DFT results

GGA-PBEsol gives ordered Mg₀.₇₅Hg₀.₂₅S₀.₅Se₀.₅ [Pmm2, orthorhombic] a formation energy of -1.03 eV/atom.
r²SCAN predicts that ordered Cd₀.₂₅Zn₀.₅Hg₀.₂₅Se₀.₂₅Te₀.₇₅ [Cm, monoclinic] has a mean bond length at the Hg site for 4-fold coordination of 2.794 Å and a mean bond length at the Zn site for 4-fold coordination of 2.621 Å.
GGA-PBEsol gives Cs₂TeCl₄IBr [I4mm, tetragonal] a bulk modulus of 11 GPa.
MACE-MPA-0 (machine-learned potential) predicts that Mg₄HfGe₃O₁₂ [P-1, triclinic] has a volume of 10.0 Å³ per atom.
rev-vdW-DF2 predicts that Ba₂AgCuSb₂ [P-6m2, hexagonal] has a formation energy of -0.72 eV/atom.
MACE-MPA-0 (machine-learned potential) gives rhombohedral Ni₃C ((0001)-plane biaxial strain: -1.2%) (remark: without LO-TO splitting) a highest-frequency Γ mode without LO–TO splitting of 622 1/cm.
HSE06+BSE gives NaSrTeI [R3m, rhombohedral] (lattice fixed to that of NaCaTeI) an exciton binding energy (lowest direct state) of 0.551 eV, an optical gap (lowest bright exciton) of 3.158 eV and a n_BSE(589 nm) of 2.427.
HSE predicts that Sc₃HfZr₂Ir₆ [C2/m, monoclinic] has a formation energy of -1.11 eV/atom.
r²SCAN gives CdZn4S3Se2 [R3m] a static dielectric constant κ of 9.1.
rVV10 gives Ti₃S₂Se₄ [P3m1, trigonal] a formation energy of -1.21 eV/atom.
MS-PBEl predicts that FeB [P-6m2, hexagonal] ((11-20)-plane biaxial strain: +1.5%) has a volume of 8.2 Å³ per atom. Experimentally, unstrained FeB (Pnma) has a volume of 8.23 Å³/atom (300 K, diffraction).
r²SCAN predicts that ordered In₀.₇₅Al₀.₂₅P [I-42m, tetragonal] ((100) biaxial strain, ε_∥ = -2.4%, ε_⊥ = 0) has a mean nearest-neighbour (NN) spacing of 2.406 Å, a smallest first-neighbour distance of indium of 2.508 Å and a longest In–X distance (X = first-shell neighbor) of 2.524 Å.